DFT (LDA) run on PbSiGe2 in R3m finished: volume = 25 Å³ per atom
DFT-PBEsol run on HfTa2Nb3C6 in #8, (100) in-plane biaxial strain of +1.5% finished: lattice constant a = 16.30 Å, lattice constant b = 3.207 Å, lattice constant c = 5.558 Å, density = 10.84 g/cm³, mean distance to the nearest neighbour = 2.235 Å, shortest distance from Ta to its first shell of neighbours = 2.223 Å
DFT (LDA) run on CoPd2Si6 in Immm, on the lattice of CoNi2Si6 finished: density of states at the Fermi level = 0.119 states/eV per atom
DFT-PBE run on Ba2Bi in #139 finished: density of states within about 0.2 eV of the Fermi level = 0.612 states/eV per atom
DFT (LDA) run on ZnSnP2 in Pmn21 finished: volume = 22 Å³ per atom
DFT-PBEsol run on SnSi6C7 in #160, +2.4% axial strain in the [0001] direction finished: volume = 11 Å³ per atom
DFT-PBE run on Pb2SnTiS6 in #25 finished: energy of formation = -0.6 eV per atom
RPBE run on AlN (aluminum nitride) finished: lowest optical phonon at the zone centre (negative if imaginary) = 238.8 cm⁻¹
SCAN run on chromium vanadate-III, under uniaxial strain of -1.5% in the [001] direction, other dimensions fixed finished: net moment = 0.5 μB per atom
PBEsol0 run on PbCdS2 in P3m1 finished: computed band gap = 2.2 eV
DFT-PBEsol run on Ni3Fe in R-3m, +3% biaxial strain in the (0001) plane finished: strain normal to the (0001) plane = -1.629 %
AM05 run on NbCrAlC in #187, (11-20) in-plane biaxial strain of +1.6% finished: density of states within about 0.2 eV of the Fermi level = 0.703 states/eV per atom
rigid-ion Morse (force field) run on Si2GeO6 in C222, -1.6% biaxial strain in the (001) plane finished: volume = 15 Å³ per atom
DFT-PBE run on NbPbSi2Ge4 in #6 finished: density of states within about 0.4 eV of the Fermi level = 0.409 states/eV per atom
Buckingham (force field) run on rutile titanium dioxide, (001) in-plane biaxial strain of +1.2% finished: energy relative to the unstrained cell = 4.014 meV/atom, mean in-plane stress, positive in tension = 5.205 GPa
DFT-PBEsol run on Cs2SnCdCl6 in P4/mmm finished: density = 3.808 g/cm³, mean distance to the nearest neighbour = 2.846 Å, lattice constant a = 5.394 Å, lattice constant c = 10.64 Å, mean distance from the Cd site to its 6 nearest neighbours = 2.643 Å
DFT-PBEsol run on titanium aluminum carbide 312 MAX phase, (0001) in-plane biaxial strain of -1% finished: lattice constant a = 3.021 Å, lattice constant c = 18.60 Å, density = 4.398 g/cm³, mean distance to the nearest neighbour = 2.207 Å, shortest distance from C to its first shell of neighbours = 2.051 Å, longest distance from C to its first shell of neighbours = 2.166 Å [experimental value: unstrained Ti3AlC2 (312 MAX phase, P63/mmc): a = 3.075 Å, density = 4.2 g/cm³]
LAK run on BaCu3Ru4O12 in #204 finished: net moment = 0.4 μB per atom
PET-MAD-S 1.6+D3(BJ) (machine-learned potential) run on HfNF in F-43m, -3.6% uniaxial strain along [111] finished: volume = 11 Å³ per atom
PET-OMat-S (machine-learned potential) run on AgCuClBr in P3m1 finished: volume = 25 Å³ per atom
DFT-PBEsol run on T2-MgAl2C2 in P-3m1, +2.4% biaxial strain in the (0001) plane, other dimensions held finished: mean electron mass = 0.36 electron masses
optB88-vdW run on Sb3GaAs4 in #156, under 3 GPa finished: density of states within about 0.2 eV of the Fermi level = 0.286 states/eV per atom
DFT-PBEsol run on Nb2CS2, 2D slab, uniaxial strain εxx = +2%, x ∥ shortest lattice vector finished: work function = 5.6 eV
rSCAN run on NiCu in #59 finished: density of states within about 0.2 eV of the Fermi level = 0.900 states/eV per atom, mean Fermi velocity = 2.615 10⁵ m/s, spin polarisation near the Fermi level = -59.67 %, largest spin moment on one atom = 0.432 μB
PBEsol+U run on SrBaHf2O6 in #65, keeping the SrBaTi2O6 lattice finished: mean electron mass = 0.44 electron masses
DFT-PBE run on Sr2TiRuO6 in #87, biaxially strained by +2.4% in the (001) plane, cell otherwise fixed finished: net moment = 0.2 μB per atom
DFT-r2SCAN run on ZrS in P63/mmc finished: lowest optical phonon at the zone centre (negative if imaginary) = 171.2 cm⁻¹
DFT-PBEsol run on LuPb2NbO6 in P4/mmm (remark: doubtful) finished: mean electron mass = 0.46 electron masses
rigid-ion Morse (force field) run on ScAlO3 (scandium aluminate) in #155, +1.2% axial strain in the [0001] direction finished: energy relative to the unstrained cell = 1.321 meV/atom, uniaxial stress, positive in tension = 3.503 GPa
DFT (LDA) run on W4Se5Te3 in #156 finished: computed smallest direct gap = 1.035 eV
vdW-DF-cx run on TlSe-type InGaTe2 in #140 finished: computed band gap = 0.0 eV
DFT (LDA) run on fluorite-type cobalt disilicide in #225 finished: volume = 12 Å³ per atom [experimental value: volume = 12.87 Å³/atom (diffraction)]